Formula & Space group & System & measured & Functional & Remark & Calculated bandgap [eV] \\
\hline
Ge$_9$SnSi$_2$ & Cm, no. 8 & +1.5% axial strain in the [010] direction & - & DFT-r2SCAN & - & 0.00 \\
NbMoSe$_4$ & P-6m2, no. 187 & - & - & optB88-vdW & - & 0.00 \\
ordered ZrS$_{0.25}$Se$_{1.75}$ & - & freestanding sheet, ε$_{biax}$ = +3% in plane & - & HSE06@PBE & - & 1.78 \\
L12 TiCo$_3$ & Pm-3m, no. 221 & at 16 GPa & - & DFT-r2SCAN & doubtful & 0.00 \\
YCl & Pm-3m, no. 221 & - & - & DFT-HSE06 & - & 0.00 \\
Lu$_2$Se$_3$ & R-3c, no. 167 & - & - & TPSS & doubtful: the result may have an error that comes from the set-up or the analysis & 1.81 \\
ordered In$_{0.375}$Al$_{0.625}$N & P3m1, no. 156 & - & - & DFT-HSE06 & - & 1.47 \\
Sr4MgHf3O10 & I-4m2 & - & - & DFT-PBE & - & 0.00 \\
NbBr4 & C2/m & +3% biaxial strain in the (100) plane & - & PBE0 & - & 2.45 \\
Hg$_2$Bi & Fd-3m, no. 227 & - & - & DFT-PBE & - & 0.00 \\
wurtzite SnC & P63mc & - & - & DFT-PBE & - & 0.80 \\
SrV$_2$As$_2$ & P-3m1, no. 164 & - & - & DFT-HSE06 & - & 0.00 \\
CdI2-type MgI$_2$ & - & ε$_{biax}$ = +2.4% in the (0001) plane & - & HSE06@PBE & - & 4.25 \\
Ca$_2$ZnN$_2$ & I4/mmm, no. 139 & - & band gap = 1.6 eV (crystalline Ca2ZnN2, powder) & GW (G0W0@PBEsol) & - & 1.59 \\
ScAlN2 & P-6m2 & +4.5% shear strain between [1-100] and [0001] & - & B3LYP & - & 3.50 \\
hexagonal delafossite ScCuO$_2$ & - & ε$_{biax}$ = +2.4% in the (10-10) plane & unstrained ScCuO2 (phase not stated): optical gap = 3.3 eV & DFT-PBE & - & 2.14 \\
ZrSnSe$_4$ & P-3m1, no. 164 & ε$_{biax}$ = +1% in the (0001) plane & - & PBE+D3(BJ) & doubtful: the gap is so narrow that the bands may be crossed or inverted & 0.12 \\
Pb$_2$ZrSnO$_6$ & P4/mmm, no. 123 & - & - & HSE06@PBE & - & 3.53 \\
InAlO$_3$ & R3m, no. 160 & - & - & HSE06@PBE & - & 3.89 \\
BaSr$_2$Zr$_3$O$_9$ & P4/mmm, no. 123 & at the lattice parameters of BaSr$_2$Ti$_3$O$_9$ & - & AM05 & - & 3.29 \\
SrRu2PbO6 & P4/mmm & at 2 GPa & - & DFT-r2SCAN & - & 0.00 \\
LuNbO$_4$ & P2$_1$, no. 4 & - & - & DFT-HSE06 & - & 4.22 \\
CaAl$_2$SnO$_6$ & R32, no. 155 & at 10 GPa & - & PBE0@PBE & - & 3.56 \\
LaYAl$_2$O$_6$ & R32, no. 155 & ε$_{biax}$ = -1.2% in the (0001) plane & - & HSE06@PBE & - & 6.58 \\